DFT results

[r2SCAN0] Hg4SSe2Te in Pmm2, no. 25: calculated band gap = 0.64 eV
[DD-r2SCANH] theta-Al2O3 in C2/m, at 4.5 GPa: calculated band gap = 8.66 eV; vs experiment: Al2O3 (θ, C2/m) at ambient pressure: band gap 7.4 eV
[PBE0] BaAu2O4 in I41/a: calculated band gap = 3.84 eV
[SOGGA] B1 chromium monocarbide: calculated band gap = 0.00 eV
[revM06] Cs3TaSe2Po2 in Fmm2: calculated band gap = 3.76 eV
[GW (G0W0 from r2SCAN)] AuCa2As in R3m, no. 160: calculated band gap = 0.69 eV
[HSE06 hybrid DFT] Pb2ZnI6 in C2/m, no. 12: calculated band gap = 2.59 eV
[rev-vdW-DF2] indium metal in I4/mmm, no. 139, (100) in-plane biaxial strain of +1.5%: calculated band gap = 0.00 eV; vs experiment: unstrained In (I4/mmm): band gap 0 eV (a metal, no gap)
[TASK] GeSiN2O in Cm, no. 8, (001) in-plane biaxial strain of +0.5%: calculated band gap = 5.36 eV
[LDA (VWN)] HfZr2 in P6/mmm: calculated band gap = 0.00 eV; vs experiment: HfZr2 (phase not stated): band gap 0 eV (a metal, no gap)
[HSE06 hybrid DFT] Ge3Pb3C2 in R3m: calculated band gap = 0.00 eV
[HSE06 hybrid DFT] tetragonal manganese mononitride, biaxially strained by +2.4% in the (001) plane, cell otherwise fixed: calculated band gap = 0.00 eV